First-principles data

[LDA] AuCu3-type uranium trialuminide: mean atomic volume = 18 Å³ per atom [experiment: volume 19.23 Å³/atom (diffraction)]
[r2SCAN0] lithium tetrafluoroberyllate (Li₂BeF₄) in R3̄, rhombohedral: mean atomic volume = 10 Å³ per atom [experiment: volume 10.82 Å³/atom (diffraction)]
[HSE06+D3] Cr2N in P-31m: mean atomic volume = 11 Å³ per atom [experiment: volume 9.97 Å³/atom (diffraction)]
[r2SCAN] B2 ScRu in Pm-3m: mean atomic volume = 16 Å³ per atom [experiment: volume 16.43 Å³/atom (diffraction)]